| formula | space group | case | functional | remark | result | observed |
|---|---|---|---|---|---|---|
| monoclinic SnCl4 (stannic chloride) | P2/c | +2.4% equibiaxial strain in (001), other strain components zero | r2SCAN+rVV10 | - | calculated band gap 2.93 eV | - |
| MnBi2Te4 | - | 2D sheet | rSCAN | - | electron affinity 3.96 eV | - |
| monoclinic Mg2BrCl3 | Pm | - | DFT (r2SCAN) | doubtful: it includes the strain energy of another functional's geometry | energy relative to the Cm order 0.040 meV/atom | - |
| pyrochlore cadmium pyroantimonate | - | (001) in-plane biaxial strain of -3% | DFT-PBE | - | mean in-plane stress, positive in tension -9.234 GPa | - |
| WMoN2 | Pmm2 | - | DFT-PBEsol | - | density of states at the Fermi level 0.540 states/eV per atom; mean Fermi velocity 5.272 10⁵ m/s | - |
| WMo3O12 | Pm | -0.75% biaxial strain in the (001) plane | rev-vdW-DF2 | - | electron effective mass 0.80 electron masses | - |
| cubic Li2AgBi | Pm-3m | - | RPBE | doubtful | density of states within about 0.4 eV of the Fermi level 0.332 states/eV per atom | - |
| zinc blende aluminium arsenide | - | (001) in-plane biaxial strain of -3% | DFT (r2SCAN) | - | volume 22.1 Å³ per atom | unstrained AlAs (F-43m): volume = 22.67 Å³/atom (diffraction) |
| CoNiSi | F-43m | - | DFT (LDA) | doubtful | volume 12.0 Å³ per atom | - |
| amakinite (H2FeO2) | - | - | r2SCAN+rVV10 | - | bulk modulus 62 GPa | - |
| monoclinic Si3Ge3N8 | Cc | [001], [010] shear strain component = +3.6% | DFT-PBEsol | - | electron effective mass 0.38 electron masses | - |
| hexagonal NiFe | P-6m2 | -2.4% axial strain in the [1-100] direction | DFT (r2SCAN) | - | density of states within about 0.2 eV of the Fermi level 0.688 states/eV per atom; mean Fermi velocity 3.933 10⁵ m/s; spin polarisation near the Fermi level -62.60 %; largest spin moment on one atom 2.715 μB | unstrained NiFe (alloy, Fm-3m): ordered moment = 2.6 μB (for Fe, neutron diffuse scattering) |